Computed values

AlSnO3 (space group #162) was studied in r²SCAN, where its mass density equals 4.659 g/cc, its average nearest-neighbour interatomic distance equals 1.912 Å, its cell parameter a equals 4.969 Å, its cell parameter along the c axis equals 6.459 Å and its average Sn-site bond length (3 nearest neighbors) equals 1.973 Å. Within PBEsol, CaTlO6Br (space group #149) is found to have a heat of formation of -0.70 eV/atom. Cu3Au-type Pt3Cd (ε_biax = +1.6% in the (001) plane, all other strains zero) was studied in r²SCAN+SOC, where its DOS near EF (about ±0.2 eV) equals 0.911 states/eV per atom, its average Fermi velocity equals 3.746 10⁵ m/s, its E_strain equals 10.92 meV/atom and its average in-plane stress (σxx + σyy)/2 (tensile > 0) equals 6.486 GPa. Within r²SCAN, YInGaAlN4 (space group #6) is found to have a maximum zone-centre phonon frequency ω_max of the modelled cell of 723.3 cm-1 and a ΔH_mix relative to YGa2AlN4 (Pmm2) and YIn2AlN4 (Pmm2) of 1.148 meV/atom. Within PET-OMAD-S (machine-learned potential), Au5AgGa (space group #123) is found to have a G_VRH of 21.33 GPa, an E_Hill of 60.75 GPa, a C11 of 155.6 GPa, a C12 of 123.0 GPa, a C13 of 125.7 GPa and a C33 of 140.9 GPa. Within r²SCAN+D3(BJ)-ATM, rhombohedral indium zinc sulfide (space group #160) (+1.5% isotropic strain within the (0001) plane) is found to have a theoretical energy gap of 0.58 eV. In the lab, ZnIn2S4 (R3m) shows an optical gap of 2.99 eV (from a fit that assumes a direct allowed transition, at 91 K, by optical absorption, on a single crystal). Within PBEsol, GaAl3SbAs3 (space group R3m) (-2.4% uniaxial strain along [1-100]) is found to have an E_strain of 4.376 meV/atom and a σ (uniaxial, tension positive) of -2.382 GPa. Within PBEsol+SOC, VMoF6 (space group R-3) (+2.25% uniaxial strain along [11-20]) is found to have a magnetic moment per atom of 0.62 μB per atom. Within r²SCAN, MgCd2Se2Te (space group Imm2) (remark: without LO-TO splitting) is found to have a maximum zone-center phonon frequency (no LO-TO splitting) of 278 cm-1. Within PBEsol, Zn4SSe2Te (space group #25) (remark: doubtful) is found to have a static k value of 10.6. CsLiGeF6 (space group #149) was studied in optB88-vdW, where its theoretical direct band gap equals 5.678 eV. Within r²SCAN, AlSn3Cu2 (space group Fmm2) (-3.6% uniaxial strain along [010]) is found to have a DOS near EF (about ±0.2 eV) of 0.336 states/eV per atom, an E_strain of 7.728 meV/atom and a σ (uniaxial, tension positive) of -3.434 GPa. Cu3In2GaTe6 (space group Cm) was studied in HSE06, where its theoretical energy gap equals 0.00 eV. RbMgAsBrCl5 (space group #1) was studied in r²SCAN, where its me* equals 1.65 m0. Within r²SCAN+rVV10+SOC, TeSe3O8 (space group #40) (uniaxial strain ∥ [010]: -2%) is found to have an E_strain of 0.571 meV/atom and a σ (uniaxial, tension positive) of -0.629 GPa. PtCu5 (space group #10) was studied in r²SCAN, where its DOS near EF (about ±0.4 eV) equals 0.310 states/eV per atom and its maximum zone-centre phonon frequency ω_max of the modelled cell equals 252.8 cm-1.